Calculated properties

| Crystal | Symmetry | Case | Theory | Remark | Result | experiment |
|---|---|---|---|---|---|---|
| GeHf2 | I4/mcm | (101) surface plane | r²SCAN | - | vacuum work function 3.49 eV | - |
| BP containing 10^20.35 Be atoms/cm³, grown at 1100 °C and anion richness 0.5 (0 = anion-poor, 1 = anion-rich) | - | - | VASP (PBEsol with hybrid band edges) | - | log₁₀ of the free-hole density nh in cm⁻³ 20.00; acceptor level above the valence band maximum 0.0792 eV; log10 concentration at the solubility limit (at./cm³) 18.90; thermodynamic supersaturation 0.663 eV | - |
| In3Zr | I4/mmm | - | r²SCAN | - | magnetization M 0.00 μ_B/atom | - |
| LaNiBC | P4/nmm | - | r²SCAN | - | cell volume per atom 13.9 Å³ per atom | - |
| AgScSe2 | R-3m | (0001) surface plane, alternate slab termination | r2SCAN+rVV10 | may be polar | surface energy per unit area 1.14 J/m² | - |
| B2K3Nb3O12 | P31m | - | r²SCAN | - | ρ 3.82 g/cm3; energy relative to the most stable decomposition products -12 meV per atom; energy of cohesion 6.16 eV per atom | - |
| silicon-doped BP with a dopant concentration of 10^19.6 cm⁻³, annealed at 700 °C after growth at 1100 °C, an anion share of 0 and a hydrogen partial pressure of 10^−1 bar | - | - | Our DFT code (r2SCAN) | - | log₁₀ of the free-hole density nh in cm⁻³ 19.60; acceptor level above the valence band maximum 0.0762 eV; log10 concentration at the solubility limit (at./cm³) 19.48; thermodynamic supersaturation 0.0631 eV | - |
| BaRuO5 | R32 | (01-12) surface | r2SCAN+rVV10 | - | VBM depth below vacuum 7.00 eV | - |
| rock-salt YbSe | Fm-3m | - | r2SCAN+rVV10 | - | cell volume per atom 24.2 Å³ per atom | volume 22.67 Å³/atom (diffraction) |
| Ba2Pt2BCl2 | I4/mmm | - | r2SCAN+rVV10 | - | magnetization M 0.00 μ_B/atom | - |
| NV⁻ colour centre with one back-position Ge atom in diamond strained by (+0.6, +0.6, 0)% | - | - | Our DFT code (PBE, 216 sites) | - | zero-field splitting D 2015 MHz; isotropic hyperfine coupling of ¹³C at C1 150 MHz; dipolar part b of the ¹³C hyperfine tensor at C1 26.0 MHz | - |
| HfO2: polar orthorhombic HfO2 with 1 N, 1 Zr and 3 H added, and 1 Hf and 1 O removed, in charge state +2, structure 52df18 | - | - | Our DFT code (PBEsol) | - | energy difference ΔE with respect to the starting configuration -0.21 eV | - |
| Fe2PSi | P2_1 | - | r²SCAN | - | magnetization M 0.25 μ_B/atom | - |
| beta-B2HfO5 | - | - | r²SCAN | - | ρ 6.85 g/cm3; energy relative to the most stable decomposition products -24 meV per atom; energy of cohesion 7.16 eV per atom | - |
| spinel CdGa2O4 | - | - | r²SCAN | - | calculated minimum direct energy gap 2.45 eV | band gap 3.5 eV (powder, diffuse reflectance) |
| BaI5In3 | Cmcm | - | HSE06 | - | calculated band-gap energy 2.24 eV | - |